{"formula": "platinum diselenide (PtSe2)", "sg": "Fd-3m", "case": "fixed PtS2 cell", "xc": "HSE12", "calculated minimum direct band gap [eV]": 1.531}
{"formula": "HfZrS3Se", "sg": "Pm", "case": "+2% [001] uniaxial strain", "xc": "DSH", "calculated minimum direct band gap [eV]": 1.901}
{"formula": "BaMg2O3", "sg": "Immm", "case": "ε_biax = -0.75% in the (010) plane", "xc": "HSE06", "calculated minimum direct band gap [eV]": 4.967}
{"formula": "Au2CaGeSe2Te2", "sg": "C2", "xc": "HISS+SOC", "remark": "doubtful: the cells may differ in a second way, such as a distortion that only some of them made, so their differences needn't come from the stated change", "calculated minimum direct band gap [eV]": 2.248}
{"formula": "Na2CaO2", "sg": "P-3m1", "xc": "HSE06", "calculated minimum direct band gap [eV]": 4.314}
{"formula": "In2AlBN4", "sg": "I-4", "case": "+2% uniaxial strain along [110]", "xc": "HSE06", "calculated minimum direct band gap [eV]": 2.513}
{"formula": "Mg3CdO4", "sg": "Cmmm", "xc": "PBEsol", "calculated minimum direct band gap [eV]": 2.521}
{"formula": "KNbO2", "sg": "R3m", "xc": "M06-SX", "calculated minimum direct band gap [eV]": 2.694}
{"formula": "CaClI", "sg": "C2/m", "case": "under 2 GPa", "xc": "rVV10", "calculated minimum direct band gap [eV]": 3.783}
{"formula": "IrGaS", "sg": "Pmn21", "xc": "MS2", "calculated minimum direct band gap [eV]": 0.996}
{"formula": "LiScRhSb", "sg": "F-43m", "xc": "PBEsol", "calculated minimum direct band gap [eV]": 1.284}
{"formula": "Sc2GaAlN4", "sg": "C2/m", "case": "under 8 GPa", "xc": "DD-r2SCANH", "calculated minimum direct band gap [eV]": 2.874}
{"formula": "Cs6OPo2", "sg": "P-3m1", "xc": "LDA", "calculated minimum direct band gap [eV]": 1.261}
{"formula": "Rb2AuH5", "sg": "I4mm", "case": "ε_biax = +1.2% in the (001) plane", "xc": "WC", "calculated minimum direct band gap [eV]": 1.854}
{"formula": "indium nitride (InN)", "case": "[1-100]–[0001] shear strain: +1.5%", "xc": "HSE06", "calculated minimum direct band gap [eV]": 0.718, "energy difference ΔE with respect to the unstrained lattice [meV/atom]": 0.254, "τ [GPa]": 0.936, "measured": "unstrained InN (P63mc): band gap = 0.7 eV (photoluminescence)"}
{"formula": "TiSi4C5", "sg": "I-4", "case": "ε_biax = +2.4% in the (001) plane", "xc": "BLYP", "calculated minimum direct band gap [eV]": 2.286}
{"formula": "CsCu3SSe", "sg": "P3m1", "xc": "HSE06", "calculated minimum direct band gap [eV]": 3.054, "harmonic mean of the directional hole effective masses [m_e]": 0.781, "Voigt–Reuss–Hill shear modulus [GPa]": 6.77, "E_VRH [GPa]": 17.39, "elastic constant C11 [GPa]": 24.81, "elastic constant C12 [GPa]": 8.33}
{"formula": "NaLiAg2HfS4", "sg": "P-42m", "case": "+2% biaxial strain in the (001) plane", "xc": "evGW0@r2SCAN", "calculated minimum direct band gap [eV]": 3.956}
{"formula": "potassium hexafluorotantalate (KTaF6)", "sg": "Fm-3m", "xc": "r2SCAN0", "calculated minimum direct band gap [eV]": 9.902}
{"formula": "GaBP2", "sg": "P-4m2", "case": "at 2 GPa", "xc": "evGW0@r2SCAN", "calculated minimum direct band gap [eV]": 1.613}
{"formula": "Ba3SrAu2O4Br2", "sg": "Cm", "xc": "HSE06", "calculated minimum direct band gap [eV]": 3.520}
{"formula": "B3N2P", "sg": "Imm2", "case": "ε_biax = +1.2% in the (100) plane", "xc": "evGW0@r2SCAN", "calculated minimum direct band gap [eV]": 1.724}
{"formula": "InAl2N3", "sg": "P-3m1", "case": "at 9 GPa", "xc": "LDA", "calculated minimum direct band gap [eV]": 3.337}
{"formula": "GaAlN2", "sg": "P3m1", "case": "at 3 GPa", "xc": "LDA", "calculated minimum direct band gap [eV]": 3.135}